First-principles data

DFT (r2SCAN) gives Sn2CSi [P-6m2] a mean atomic volume of 21.6 Å3/atom.

DFT (r2SCAN) gives MnTa4 [P-1] a mean atomic volume of 16.5 Å3/atom.

DFT (r2SCAN) gives AlZr2N [R3m] a mean atomic volume of 16.4 Å3/atom.

AM05 gives Pb4CGe3 [P-4m2] a mean atomic volume of 28.5 Å3/atom.

hybrid DFT (HSE06) gives Al3Ni [C2/m] (+2% uniaxial strain along [100]) (remark: doubtful: it relaxed to a cell whose proportions differ from the given one's by over 8%) a mean atomic volume of 14.1 Å3/atom.

DFT-PBEsol gives NbC [Cmcm] a mean atomic volume of 12.0 Å3/atom. Experiment gives NbC (Fm-3m) a volume of 11.16 Å³/atom (diffraction).

r2SCAN+rVV10 predicts that Ti2As [P4/nmm] has a mean atomic volume of 15.7 Å3/atom.

r2SCAN+D3(BJ) predicts that HfSeTe [P3m1] (+3% biaxial strain in the (0001) plane) has a mean atomic volume of 29.3 Å3/atom.

hybrid DFT (HSE06) predicts that RbBaBi [P63/mmc] has a mean atomic volume of 42.6 Å3/atom.

r2SCAN+D3(BJ) gives Bi3S3Se2 [I4/mmm] (remark: doubtful: this method may have relaxed the cell to another structure than the given one) a mean atomic volume of 26.0 Å3/atom.

DFT (LDA) gives RbCl2F [P4/mmm] a mean atomic volume of 24.3 Å3/atom.

BEEF-vdW gives ScLuN2 [C2/m] a mean atomic volume of 12.6 Å3/atom.

DFT (LDA) predicts that BaCa [R-3m] has a mean atomic volume of 45.0 Å3/atom.

DFT (LDA) predicts that Na4AgF4Br [Cm] has a mean atomic volume of 14.7 Å3/atom.

MEAM (force field) gives L10 PtFe (+3% uniaxial strain along [100]) a mean atomic volume of 13.4 Å3/atom. Measurements on unstrained PtFe (P4/mmm) find a volume of 13.80 Å³/atom (diffraction).

GFN1-xTB (tight binding) predicts that Ga2In3P4Sb [R3m] (+1.6% biaxial strain in the (0001) plane) has a mean atomic volume of 26.4 Å3/atom.

MACE-MPA-0 (machine-learned potential) predicts that Nb2Zr2CB3 [Cmmm] has a mean atomic volume of 13.2 Å3/atom.

MACE-MPA-0 (machine-learned potential) gives PtPd2Cs2Se4 [Fmmm] (-0.75% biaxial strain in the (010) plane) a mean atomic volume of 30.3 Å3/atom.

DFT (LDA) predicts that AlBN2 [R3m] (at 3 GPa) has a mean atomic volume of 7.9 Å3/atom.

mBEEF gives Ga3CuNi2 [P-3m1] a mean atomic volume of 12.3 Å3/atom.

PET-OMAD-S (machine-learned potential) predicts that AuMoV2 [P4/mmm] has a mean atomic volume of 14.5 Å3/atom.

DFT-PBEsol gives Zn2Mg3S3Se2 [R3m] a mean atomic volume of 22.5 Å3/atom.

DFT (r2SCAN) predicts that W2Ta2C3 [C2/m] has a mean atomic volume of 11.7 Å3/atom.

SevenNet-l3i5 (machine-learned potential) predicts that Al3In3As2Sb4 [P3m1] has a mean atomic volume of 31.1 Å3/atom.